How well do first-principles methods describe CrOBr (Pmmn)?

Volume. Calculations give 16.45 Å³/atom with LDA, 18.05 Å³/atom with r2SCAN, 19.96 Å³/atom with PBE, 17.4 Å³/atom with r2SCAN+U+rVV10, 17.38 Å³/atom with rev-vdW-DF2, 18.15 Å³/atom with r2SCAN+U and 17.31 Å³/atom with r2SCAN+rVV10. Experiment gives 17.40 Å³/atom (diffraction).